DFT results

Within r2SCAN meta-GGA, monoclinic LiCuAl$_{2}$Se$_{2}$S$_{2}$ (space group C2) (1 + 1 superlattice) is found to have a cell volume per atom of 20.5 A^3/atom.
orthorhombic FeRuAlP (space group Pmm2) (2 + 2 superlattice) was studied in DFT (PBEsol), where its cell volume per atom equals 12.9 A^3/atom.
Within DFT (PBEsol), orthorhombic ordered TiCoSi$_{0.5}$Ge$_{0.5}$ (space group Pmc2$_{1}$) (4 + 4 superlattice) is found to have a cell volume per atom of 13.0 A^3/atom.
Within r2SCAN meta-GGA, hexagonal PbMgSeTe (space group P6$_{3}$mc) is found to have a cell volume per atom of 32.3 A^3/atom.
Within DFT-LDA, tetragonal Fe$_{2}$Co$_{4}$ZnSi (space group P4/nmm) (2 + 2 superlattice) is found to have a cell volume per atom of 10.5 A^3/atom.
Within r2SCAN meta-GGA, orthorhombic Rb$_{2}$Pt$_{3}$S$_{4}$ (space group Fmmm) is found to have a cell volume per atom of 25.4 A^3/atom. Experimentally, Rb2Pt3S4 (Fmmm) has a volume of 25.59 Å³/atom (diffraction).
tetragonal ordered MgAgAs$_{0.5}$P$_{0.5}$ (space group P4mm) (1 + 1 superlattice) was studied in HSE06 hybrid DFT, where its cell volume per atom equals 18.4 A^3/atom.
Within SCAN+rVV10, TaSeS (space group R3m) (4 + 4 superlattice) is found to have a cell volume per atom of 20.7 A^3/atom.
Within r2SCAN meta-GGA, orthorhombic Cu$_{3}$Ag$_{3}$Al$_{2}$ (space group Pmm2) (1 + 1 superlattice) is found to have a cell volume per atom of 14.5 A^3/atom.
Within DFT (PBEsol), tetragonal VPt$_{4}$ (space group I4/m) is found to have a cell volume per atom of 14.6 A^3/atom.
Within r2SCAN meta-GGA, Ca6SeTeS4 (space group C2) is found to have a cell volume per atom of 25.2 A^3/atom.
Within HSE06 hybrid DFT, rhombohedral Sc$_{2}$SbS (space group R$\bar{3}$m) is found to have a cell volume per atom of 21.1 A^3/atom.